Calculated properties

Crystal  Symmetry  Case  Theory  Remark  Result  lab value
trigonal Ga3InS4  P3m1  -  PET-MAD-S 1.6+D3(BJ) (machine-learned potential)  -  lowest ω_opt(Γ) (< 0 if imaginary) 23.38 cm⁻¹  -
tetragonal Ba2Te4Zr  I4/mmm  -  PBEsol  doubtful  average DOS within approximately ±0.2 eV of the Fermi level 0.122 states/eV per atom  -
Ge7Si  C2/m  +0.5% biaxial strain in the (001) plane  PBEsol  -  unit-cell parameter a 11.34 angstrom; lattice constant b 8.035 angstrom; lattice parameter c 7.985 angstrom; volumetric mass density 4.899 g/cm3; mean nearest-neighbour (NN) spacing 2.433 angstrom; shortest Ge–neighbor distance in the first coordination shell 2.415 angstrom  -
rhombohedral NaS2Sb  R-3m  -  GW (G0W0@PBE)  -  computed band gap 1.55 eV  NaS2Sb (C2/c): optical gap 1.73 eV (at room temperature, by diffuse reflectance, on a powder)
trigonal B5N8Sb3  P3m1  with the lattice vectors of Al3B5N8  PBE+D3(BJ)  -  average DOS within approximately ±0.4 eV of the Fermi level 0.130 states/eV per atom  -
monoclinic InMg2O6V  Cc  (001)-plane biaxial strain: +2%  PET-OMAD-S (machine-learned potential)  -  volume 12.1 Å3/atom  -
SnS  Imm2  -1.2% biaxial strain in the (010) plane  rev-vdW-DF2  -  longest S–X distance (X = first-shell neighbor) 2.913 angstrom; strain along the (010) plane normal 0.258 %  -
Pt4SSe4Te3  Cm  -  r²SCAN+rVV10  -  average DOS within approximately ±0.4 eV of the Fermi level 0.263 states/eV per atom  -
CdSiSe2  P-6m2  on the lattice of CdSiS2  rev-vdW-DF2  -  mean nearest-neighbour (NN) spacing 2.461 angstrom; mean radius of the first coordination shell around the selenium site 2.411 angstrom  -
cubic Ni4O8PbTi  F-43m  with the lattice vectors of Ni4TiGeO8  MACE-MPA-0 (machine-learned potential)  -  lowest ω_opt(Γ) (< 0 if imaginary) 124.9 cm⁻¹  -
hexagonal Ge3LaTi  P63/mmc  -  MACE-MPA-0 (machine-learned potential)  -  volume 20.7 Å3/atom  -
tetragonal N2ScTi  P4/mmm  -  LDA  -  elastic stiffness coefficient c13 122.3 GPa; elastic stiffness coefficient c33 567.3 GPa; elastic stiffness coefficient c44 191.5 GPa; VRH Poisson's ratio 0.203; polycrystalline longitudinal sound velocity 10.30 km/s; isotropic aggregate VS 6.285 km/s  -
tetragonal F6VZr  I4/mmm  -  BLYP  -  net magnetic moment μ 0.00 Bohr magnetons per atom  -
trigonal CdHgSe3Zn  P3m1  -  PBE  -  incompressibility 47 GPa  -
rhombohedral HfMnO3  R-3  -  PBE  -  volume 12.3 Å3/atom  -
hexagonal Al2SSe  P-6m2  +4.5% biaxial (0001) strain at constant perpendicular cell length  r²SCAN+D4  doubtful  me* 0.70 m0  -
trigonal SSe3Te2Zn6  P3m1  at 3 gigapascals  GLLB-SC  -  me* 0.13 m0  -
Lu12V3In2  I4/mmm  -  PBE  -  maximum site-projected spin moment 2.310 μ_B  -
monoclinic C2Nb2Sr  P2/m  (001)-plane biaxial strain: -3%  PET-OMat-S (machine-learned potential)  -  volume 16.9 Å3/atom  -
cubic N2NbTi  Fd-3m  -  MACE-MPA-0 (machine-learned potential)  -  volume 10.2 Å3/atom  -
orthorhombic O6SnSr2Ti  Amm2  -  r2SCAN  doubtful  harmonic mean of the directional hole effective masses 1.125 m0  -
tetragonal HfO8TiZr2  P-42m  uniaxial [001] strain of -1.5%  PBEsol  doubtful  harmonic mean of the directional hole effective masses 2.242 m0  -
β-quartz GeO2  -  at 6 gigapascals  rigid-ion Morse (force field)  -  volume 16.3 Å3/atom  GeO2 (P42/mnm) at ambient pressure: volume 9.22 Å³/atom (diffraction)
matlockite-type BiClO  -  uniaxial [001] strain of +2%  r²SCAN+D4  -  energy relative to the unstrained structure 0.625 meV atom⁻¹; uniaxial stress (tension positive) 0.698 GPa  -